Simulation summary

RuV₁₀ (C2/m), -1% biaxial strain in the (001) plane; r2SCAN; lattice constant a: 12.10 Å; unit cell dimension b: 4.197 Å; c-axis lattice parameter: 6.510 Å; crystal density: 7.026 g cm⁻³; mean distance to the closest neighbouring atom: 2.514 Å; minimum first-shell coordination distance d_min of V: 2.468 Å
Gd2Pd3Pb2 (Pbam); PBE+U; lattice constant a: 6.994 Å; unit cell dimension b: 10.13 Å; c-axis lattice parameter: 4.522 Å
brownmillerite-type dicalcium aluminate, at 2 GPa; HSE06; lattice constant a: 14.32 Å; unit cell dimension b: 5.392 Å; c-axis lattice parameter: 5.211 Å; crystal density: 3.533 g cm⁻³; mean distance to the closest neighbouring atom: 1.916 Å; minimum first-shell coordination distance d_min of O: 1.742 Å [expt.: Ca2Al2O5 (Ima2): a = 14.469 Å (powder, Rietveld refinement, on the paper's own axes); Ca2Al2O5 (Ima2) at ambient pressure: density = 3.481 g/cm³ (X-ray density)]
In₄Te₄Zr (P1̄); PBEsol; lattice constant a: 4.224 Å; unit cell dimension b: 7.236 Å; c-axis lattice parameter: 9.536 Å; crystal density: 6.536 g cm⁻³; mean distance to the closest neighbouring atom: 2.988 Å; minimum first-shell coordination distance d_min of In: 3.082 Å
BaInNi₄O₇ (F4̄3m), spins parallel; PBEsol; lattice constant a: 8.673 Å; crystal density: 6.099 g cm⁻³; mean distance to the closest neighbouring atom: 1.993 Å
C2N2O6S2 (C2/c), at 6 GPa; r²SCAN+D3(BJ); lattice constant a: 6.325 Å; unit cell dimension b: 7.322 Å; c-axis lattice parameter: 10.92 Å; crystal density: 2.794 g cm⁻³; mean distance to the closest neighbouring atom: 1.347 Å; minimum first-shell coordination distance d_min of C: 1.276 Å
AuBi₃CoCu (P3̄m1), at 1.5 GPa; r2SCAN; lattice constant a: 4.314 Å; c-axis lattice parameter: 15.98 Å; crystal density: 12.20 g cm⁻³; mean distance to the closest neighbouring atom: 2.681 Å; minimum first-shell coordination distance d_min of Cu: 2.529 Å; longest center-to-vertex distance in the Cu coordination polyhedron: 2.831 Å
CoNi₂PtSi₄ (Pm), -1% uniaxial strain along [100]; r2SCAN; lattice constant a: 5.156 Å; unit cell dimension b: 3.382 Å; c-axis lattice parameter: 5.759 Å; crystal density: 7.998 g cm⁻³; mean distance to the closest neighbouring atom: 2.289 Å; minimum first-shell coordination distance d_min of Co: 2.290 Å
Ag₂BiSnTe₄ (P2/m); r2SCAN; lattice constant a: 7.442 Å; unit cell dimension b: 4.340 Å; c-axis lattice parameter: 7.546 Å; crystal density: 7.628 g cm⁻³; mean distance to the closest neighbouring atom: 3.024 Å
BeCu₄Ge₂Se₆Te₂Zn (Pm), +1.6% biaxial strain in the (001) plane; r2SCAN; lattice constant a: 7.056 Å; unit cell dimension b: 8.002 Å; c-axis lattice parameter: 6.916 Å; crystal density: 5.466 g cm⁻³; mean distance to the closest neighbouring atom: 2.407 Å; minimum first-shell coordination distance d_min of Cu: 2.408 Å
Cl₂PtS (P1̄), +2.4% biaxial strain in the (100) plane; r²SCAN+rVV10; lattice constant a: 3.929 Å; unit cell dimension b: 6.666 Å; c-axis lattice parameter: 7.670 Å; crystal density: 5.348 g cm⁻³; mean distance to the closest neighbouring atom: 2.198 Å; minimum first-shell coordination distance d_min of Cl: 2.080 Å
MoOs₃ (Pmmn), -0.75% biaxial strain in the (100) plane; r2SCAN; lattice constant a: 4.385 Å; unit cell dimension b: 5.467 Å; c-axis lattice parameter: 4.747 Å; crystal density: 19.45 g cm⁻³; mean distance to the closest neighbouring atom: 2.696 Å; minimum first-shell coordination distance d_min of Mo: 2.700 Å
BrCs₂F₆Fe (I4/mmm), -1.2% uniaxial strain along [110]; r2SCAN; lattice constant a: 7.002 Å; c-axis lattice parameter: 8.067 Å; crystal density: 4.329 g cm⁻³; mean distance to the closest neighbouring atom: 2.187 Å; minimum first-shell coordination distance d_min of Cs: 3.235 Å; longest center-to-vertex distance in the Cs coordination polyhedron: 3.501 Å
Cd3ZnSTeSe2 (Amm2); PBEsol; lattice constant a: 4.214 Å; unit cell dimension b: 8.549 Å; c-axis lattice parameter: 12.08 Å; crystal density: 5.497 g cm⁻³; mean distance to the closest neighbouring atom: 2.554 Å
Al₂C₂NbZr₃ (P3m1), -1% biaxial strain in the (0001) plane; r2SCAN; lattice constant a: 3.225 Å; c-axis lattice parameter: 14.52 Å; crystal density: 5.642 g cm⁻³; mean distance to the closest neighbouring atom: 2.431 Å; minimum first-shell coordination distance d_min of C: 2.210 Å; longest center-to-vertex distance in the C coordination polyhedron: 2.286 Å
C₄F₆ (R3̄m), at 3 GPa; HSE06+D3; lattice constant a: 7.214 Å; c-axis lattice parameter: 7.684 Å; crystal density: 2.331 g cm⁻³; mean distance to the closest neighbouring atom: 1.309 Å; minimum first-shell coordination distance d_min of F: 1.340 Å; longest center-to-vertex distance in the F coordination polyhedron: 1.340 Å
MoOBr2 (C2/m); r²SCAN+rVV10; lattice constant a: 13.85 Å; unit cell dimension b: 3.767 Å; c-axis lattice parameter: 6.821 Å; crystal density: 5.262 g cm⁻³; mean distance to the closest neighbouring atom: 2.234 Å; ∠(a, c) of the conventional cell: 105.4 deg
CGeSn₆ (R3m), at 8 GPa; r2SCAN; lattice constant a: 4.121 Å; c-axis lattice parameter: 42.32 Å; crystal density: 6.378 g cm⁻³; mean distance to the closest neighbouring atom: 2.493 Å; minimum first-shell coordination distance d_min of C: 2.134 Å; longest center-to-vertex distance in the C coordination polyhedron: 2.134 Å
AsGeLa₄Se₂ (P2/m); PBEsol; lattice constant a: 7.450 Å; unit cell dimension b: 4.318 Å; c-axis lattice parameter: 7.474 Å; crystal density: 6.312 g cm⁻³; mean distance to the closest neighbouring atom: 3.030 Å; ∠(a, c) of the conventional cell: 109.6 deg
Co₂Mo₃Ru₁₀Ta (I4/mmm), at 5 GPa; r2SCAN; lattice constant a: 5.367 Å; c-axis lattice parameter: 15.04 Å; crystal density: 12.24 g cm⁻³; mean distance to the closest neighbouring atom: 2.630 Å; minimum first-shell coordination distance d_min of Ru: 2.611 Å; longest center-to-vertex distance in the Ru coordination polyhedron: 2.738 Å
Li₂PbS₂Se₂Sn (P2), +0.75% biaxial strain in the (001) plane; HSE06; lattice constant a: 6.863 Å; unit cell dimension b: 6.923 Å; c-axis lattice parameter: 8.165 Å; crystal density: 4.810 g cm⁻³; mean distance to the closest neighbouring atom: 2.512 Å; minimum first-shell coordination distance d_min of S: 2.391 Å
ordered Ta₀.₅Nb₀.₅Co₃ (Pmm2); r2SCAN; lattice constant a: 4.206 Å; unit cell dimension b: 4.979 Å; c-axis lattice parameter: 4.684 Å; crystal density: 10.62 g cm⁻³; mean distance to the closest neighbouring atom: 2.447 Å
B₂Ga₂P₃Sb (R3m), +3% biaxial strain in the (0001) plane; HSE06; lattice constant a: 3.767 Å; c-axis lattice parameter: 35.88 Å; crystal density: 4.246 g cm⁻³; mean distance to the closest neighbouring atom: 2.137 Å; minimum first-shell coordination distance d_min of Ga: 2.331 Å; longest center-to-vertex distance in the Ga coordination polyhedron: 2.353 Å
Au6In5 (C2/m), -1.5% uniaxial strain along [100]; r2SCAN; lattice constant a: 28.36 Å; unit cell dimension b: 4.501 Å; c-axis lattice parameter: 3.654 Å; crystal density: 12.55 g cm⁻³; mean distance to the closest neighbouring atom: 2.747 Å; minimum first-shell coordination distance d_min of Au: 2.745 Å
Fe2Ru9Cu (P4/mmm); PBEsol; lattice constant a: 3.704 Å; c-axis lattice parameter: 11.15 Å; crystal density: 11.78 g cm⁻³; mean distance to the closest neighbouring atom: 2.585 Å; minimum first-shell coordination distance d_min of Ru: 2.561 Å; longest center-to-vertex distance in the Ru coordination polyhedron: 2.666 Å
Co₂InMnN (P4/mmm); PBEsol; lattice constant a: 3.826 Å; crystal density: 9.162 g cm⁻³
AlCa₅Pb₄ (P4/mmm), at 0.5 GPa; r2SCAN (remark: doubtful: the k-mesh, or the interpolation on it, may be too coarse); lattice constant a: 3.716 Å; c-axis lattice parameter: 20.67 Å
I₃SbZn₃ (Pm); r2SCAN; lattice constant a: 7.208 Å; unit cell dimension b: 4.405 Å; c-axis lattice parameter: 7.549 Å; crystal density: 4.840 g cm⁻³; mean distance to the closest neighbouring atom: 2.632 Å; ∠(a, c) of the conventional cell: 90.27 deg
ReS₈TaW₂ (Cm), +1% uniaxial strain along [001]; r²SCAN+D3(BJ); lattice constant a: 24.65 Å; unit cell dimension b: 3.227 Å; c-axis lattice parameter: 5.605 Å; crystal density: 7.580 g cm⁻³; mean distance to the closest neighbouring atom: 2.406 Å; minimum first-shell coordination distance d_min of S: 2.391 Å
brannerite-type zinc metavanadate, -1.5% biaxial strain in the (010) plane; r2SCAN; lattice constant a: 9.122 Å; unit cell dimension b: 3.533 Å; c-axis lattice parameter: 6.476 Å; crystal density: 4.518 g cm⁻³; mean distance to the closest neighbouring atom: 1.745 Å; minimum first-shell coordination distance d_min of O: 1.668 Å [expt.: ZnV2O6 (C2/m): a = 9.245, b = 3.528, c = 6.573 Å (powder XRD, on the paper's own axes); unstrained ZnV2O6 (C2): density = 4350 kg/m³]
magnesium metasilicate post-perovskite (Cmcm), at 1.5 GPa; HSE06; lattice constant a: 2.674 Å; unit cell dimension b: 9.056 Å; c-axis lattice parameter: 6.628 Å; crystal density: 4.154 g cm⁻³; mean distance to the closest neighbouring atom: 1.837 Å; minimum first-shell coordination distance d_min of O: 1.783 Å [expt.: MgSiO3 (phase not stated) at ambient pressure: density = 3.192 g/cm³ (298 K)]
Ca₃N₆W₂ (I4/mmm), -1% biaxial strain in the (001) plane; r2SCAN; lattice constant a: 3.854 Å; c-axis lattice parameter: 19.89 Å; crystal density: 6.429 g cm⁻³; mean distance to the closest neighbouring atom: 2.047 Å; minimum first-shell coordination distance d_min of W: 1.820 Å; longest center-to-vertex distance in the W coordination polyhedron: 1.973 Å